DFT results

Ti6Ni16Ge7 (Fm-3m), +2.4% biaxial strain in the (110) plane
functional: PBEsol
volume: 13 Å3/atom

InGaSe2 (P-3m1)
functional: PBEsol+D3
volume: 26 Å3/atom

Al4TeSeS2 (Pm)
functional: PBEsol
volume: 26 Å3/atom

Li2NiF4 (Imma)
functional: PBE+U
volume: 10 Å3/atom

Ta3W2Cr3N4 (P4mm), at 2 GPa
functional: PET-OMat-S (machine-learned potential)
volume: 11 Å3/atom

YBr (P-3m1)
functional: rVV10
volume: 31 Å3/atom

PtSeTe (P3m1)
functional: LDA
volume: 21 Å3/atom

Y2NiSi3 (P6/mmm)
functional: PBE
volume: 18 Å3/atom

Fe3Co2Ni7 (Pmm2)
functional: MACE-MPA-0 (machine-learned potential)
volume: 11 Å3/atom

SiS2 (P6_222)
functional: PBE+D3(BJ)
volume: 26 Å3/atom
experiment: SiS2 (I-42d): volume = 21.34 Å³/atom (diffraction)

B1 CdTe
functional: PBE
volume: 29 Å3/atom
experiment: CdTe (F-43m): volume = 34.01 Å³/atom (diffraction)

BaSrIrO4 (I4mm), +2.4% biaxial strain in the (001) plane
functional: PBEsol
volume: 15 Å3/atom

zinc-blende GaBi
functional: PBEsol
volume: 32 Å3/atom

Pb2CGe (R3m)
functional: PBE+D3
volume: 26 Å3/atom

KScSTe (R3m)
functional: PBE
volume: 28 Å3/atom

hexagonal TaB2, at 4 GPa
functional: PBEsol
volume: 9 Å3/atom
experiment: TaB2 (P6/mmm) at ambient pressure: volume = 8.98 Å³/atom (diffraction)

SrSnF4 (P21)
functional: PBE
volume: 17 Å3/atom

IrMoO5 (Pmma)
functional: optB88-vdW
volume: 12 Å3/atom

B3 LiCl
functional: SevenNet-0 (machine-learned potential)
volume: 21 Å3/atom
experiment: LiCl (Fm-3m): volume = 17.00 Å³/atom (diffraction)

FeTaO4 (C2/m)
functional: r²SCAN
volume: 13 Å3/atom

GaAl2P2N (P3m1)
functional: MACE-MPA-0 (machine-learned potential)
volume: 17 Å3/atom

CaAl2HfO6 (P4/mmm)
functional: MACE-MPA-0+D3(BJ) (machine-learned potential)
volume: 10 Å3/atom

ZnSnO2 (Imma)
functional: r²SCAN
volume: 17 Å3/atom

Hf2V2Si3Ge (Pm), +2.4% biaxial strain in the (001) plane
functional: PBE
volume: 16 Å3/atom

Cu3PTe4 (I-42m), +1% biaxial strain in the (100) plane
functional: MACE-MPA-0 (machine-learned potential)
volume: 26 Å3/atom

InAl2SbAs2 (Imm2)
functional: PBE
volume: 27 Å3/atom

PtAs2 (Pa-3)
functional: PBEsol
volume: 18 Å3/atom
experiment: volume = 17.70 Å³/atom (diffraction)

LaRu2Si2 (I4/mmm)
functional: LDA
volume: 17 Å3/atom

GeSi5N8 (Pm), -1% uniaxial strain along [100]
functional: PET-OMat-S (machine-learned potential)
volume: 11 Å3/atom

Ta (Fm-3m)
functional: PBE
volume: 19 Å3/atom
experiment: Ta (P-421m): volume = 18.34 Å³/atom (diffraction)

ordered BaSi1.5Ge0.5 (Imm2)
functional: optB88-vdW
volume: 27 Å3/atom

ordered Si0.125Ge0.875 (P-43m)
functional: GFN1-xTB (tight binding)
volume: 24 Å3/atom